Calculated properties

At the vdW-DF2 level, NbTe2 (space group No. 194) shows a density of states N(E) averaged over approximately E_F ± 0.4 eV of 0.684 states/eV per atom. At the r²SCAN level, Ni3MnFe (space group No. 63) (at 7.5 GPa) shows a net magnetic moment μ of 1.8 μ_B/atom. When GaPd (P213) is measured, the volume is 14.68 Å³/atom (295 K, diffraction). At the rSCAN level, GaPd (space group No. 221) shows an average volume per atom of 15 Å³/atom. At the r²SCAN level, K4HgP2 (space group R-3m) (+1% biaxial strain in the (11-20) plane, other dimensions held) (remark: doubtful) shows a hole effective mass (harmonic mean over directions) of 2.428 mₑ.